Simulation summary

[HSE06] Ag1 B1 Se2 (I4̄2d): electron band mass = 0.35 m_e
[HSE06] M-yttrium tantalate (C2/c), C_O defect (3-fold site), C doping level: 12.5%: calculated largest energy gap near the Fermi level = 2.150 eV, calculated E_LUMO − E_HOMO = 2.150 eV, M_tot per cell = 2 μB; vs observed: undoped YTaO4 (C2/c): band gap 5.0 eV (transmittance)